Calculated properties

Pb2ZrSnO6 (Amm2) by HSE03 => calculated smallest direct gap 3.122 eV
SnHgTeSe, sheet, +1.5% uniaxial strain in its plane, at right angles to a shortest lattice vector, other dimensions held by DFT-PBE => mean distance to the nearest neighbour 2.897 Å, height between the outermost atoms 3.682 Å, shortest distance from Se to its first shell of neighbours 2.704 Å, longest distance from Se to its first shell of neighbours 3.056 Å
In3Ga2AlP6 (C2), on the lattice of In3Ga2AlAs6 by PET-OMat-S (machine-learned potential) => lowest optical phonon at the zone centre (negative if imaginary) 74.17 cm⁻¹
Cu₃Sn (P6₃/mmc) by DFT-PBEsol => density of states within about 0.2 eV of the Fermi level 0.257 states/eV per atom, shear modulus (Hill average) 46.85 GPa, Young's modulus (Hill average) 125.4 GPa, energy relative to the Pmmn structure -5.14 meV/atom, Poisson's ratio (Hill average) 0.339, longitudinal speed of sound in a polycrystal 4.549 km/s [expt.: Cu3Sn (Pmmn): shear modulus = 46.7 GPa (ultrasonic pulse-echo); Cu3Sn (phase not stated): Poisson's ratio = 0.299 (298 K); Cu3Sn (ε): Young's modulus = 133 GPa]
AuCdIn8 (C222) by DFT-PBE => density of states within about 0.2 eV of the Fermi level 0.446 states/eV per atom
TiSi (Cmmm) by DFT (LDA) => lattice constant a 3.592 Å, lattice constant b 4.072 Å, lattice constant c 3.771 Å, density 4.572 g/cm³, mean distance to the nearest neighbour 2.604 Å [expt.: TiSi (Pnma): density = 4.21 g/cm³ (X-ray)]
SrPbHfTiO₆ (I4̄) by DFT (LDA) => volume 12.4 Å³/atom
Mg₃ZnO₄ (Pm3̄m), +1.6% biaxial strain in the (001) plane, other dimensions held by DFT (LDA) => energy relative to the unstrained cell 5.826 meV/atom, mean in-plane stress, positive in tension 5.953 GPa
GeSi₅ (I4̄m2), -1.5% biaxial strain in the (110) plane by DFT-PBE => volume 20.5 Å³/atom
TiSnSe₄, two-dimensional (2D) nanosheet by DFT (r2SCAN) (remark: doubtful) => density of states within about 0.2 eV of the Fermi level 0.179 states/eV per atom
GeBi₂Te₄, two-dimensional (2D) nanosheet, +1% biaxial strain in its plane by DFT-PBEsol (remark: doubtful) => electron affinity 4.98 eV
Tl₂CsScF₆ (I4/m), at 8 GPa by DFT (r2SCAN) (remark: doubtful) => hole mass (harmonic mean over directions) 1.894 m_e
Pb2HgS2Te (P3m1) by PET-OMAD-S (machine-learned potential) => bulk modulus 24 GPa
Ge2SbBiTe5 (P3m1) by DFT (LDA) => electron effective mass 0.10 m_e
Hf2NbMo2C5 (I4/mmm), on the lattice of Ta2NbMo2C5 by DFT-PBE => density of states within about 0.2 eV of the Fermi level 0.378 states/eV per atom
Li₂TaNbO₆ (R3), +2.4% biaxial strain in the (0001) plane by LAK (remark: doubtful) => electron effective mass 1.91 m_e